How well do first-principles methods describe YFe6Ge6 (Cmcm)?

Debye temperature
- calculated, r²SCAN: 443 K
- experiment: 486 K (calorimetric, T³ term of the heat capacity)